Computed values

With Stillinger-Weber (force field), we obtain for a free-standing 2D crystal of MoTe2 (both in-plane lattice constants changed by -1%) (remark: without LO-TO splitting) a highest optical phonon frequency at Γ of 330 cm⁻¹. With PET-OMat-S (machine-learned potential), we obtain for cubic SnCs2I6 (Fm-3m) (under uniaxial strain of +1% in the [111] direction) (remark: without LO-TO splitting) a highest optical phonon frequency at Γ of 149 cm⁻¹. Calculations on rhombohedral ordered Ge0.5Si0.5C (R3m) with DFT (PBEsol) (remark: without LO-TO splitting) yield a highest optical phonon frequency at Γ of 803 cm⁻¹. With EAM (force field), we obtain for tetragonal PdZrCu2 (P4/mmm) (remark: without LO-TO splitting) a highest optical phonon frequency at Γ of 262 cm⁻¹. With DFT (PBE), we obtain for orthorhombic ordered Si0.5Ge0.25Sn0.25 (Pmm2) (+3% biaxial strain parallel to (001), zero out-of-plane strain) (remark: without LO-TO splitting) a highest optical phonon frequency at Γ of 386 cm⁻¹. Calculations on trigonal ZnCdSeTe (P3m1) ((0001) plane strained biaxially by +1%) with Stillinger-Weber (force field) (remark: without LO-TO splitting) yield a highest optical phonon frequency at Γ of 296 cm⁻¹. Calculations on cubic CoSbS (P213) ((001) plane strained biaxially by -2.4%) with PW91 (remark: without LO-TO splitting) yield a highest optical phonon frequency at Γ of 356 cm⁻¹. Calculations on orthorhombic TiAl2SrO6 (Imm2) with rigid-ion Morse (force field) (remark: without LO-TO splitting) yield a highest optical phonon frequency at Γ of 882 cm⁻¹. Calculations on a sheet of TaSnTe4 (+3% biaxial strain in its plane) with DFT (PBEsol) (remark: without LO-TO splitting) yield a highest optical phonon frequency at Γ of 169 cm⁻¹. With SevenNet-0 (machine-learned potential), we obtain for tetragonal ordered Sn0.125Si0.375Ge0.5 (I-42m) ([001]–[110] shear strain: +1.2%) (remark: without LO-TO splitting) a highest optical phonon frequency at Γ of 335 cm⁻¹. With DFT (PBE), we obtain for hexagonal ReTiSi (P-62m) (remark: without LO-TO splitting) a highest optical phonon frequency at Γ of 470 cm⁻¹. With DFT (PBEsol), we obtain for Y2ScAlO6 (P-6m2) (remark: without LO-TO splitting) a highest optical phonon frequency at Γ of 825 cm⁻¹. With DFT (PBEsol), we obtain for hexagonal GaN (under uniaxial strain of +1.5% in the [11-20] direction) (remark: without LO-TO splitting) a highest optical phonon frequency at Γ of 674 cm⁻¹. Experimentally, unstrained GaN (P63mc) has a highest zone-centre phonon of 692 cm⁻¹ (300 K, inelastic x-ray scattering). Calculations on wurtzite CdS (P63mc) ([0001]–[1-100] shear strain: +2.25%) with DFT (PBEsol) (remark: without LO-TO splitting) yield a highest optical phonon frequency at Γ of 295 cm⁻¹. In the lab, CdS (F-43m) shows a highest zone-centre phonon of 246 cm⁻¹ (film, 4.1 nm, 100 K, in situ resonant Raman). Calculations on cubic MgO (Fm-3m) ((111) plane strained biaxially by -0.8%) with DFT (PBE) (remark: without LO-TO splitting) yield a highest optical phonon frequency at Γ of 386 cm⁻¹. As measured, unstrained MgO (rocksalt, Fm-3m) has a highest zone-centre phonon of 396 cm⁻¹ (single crystal, 300 K, infrared spectroscopic ellipsometry). Calculations on cubic TiBaO3 (Pm-3m) ((001) plane strained biaxially by -0.8%) with DFT (PBEsol) (remark: without LO-TO splitting) yield a highest optical phonon frequency at Γ of 479 cm⁻¹. In experiments on unstrained TiBaO3 (P4mm), the highest zone-centre phonon is 515 cm⁻¹ (single crystal, Raman).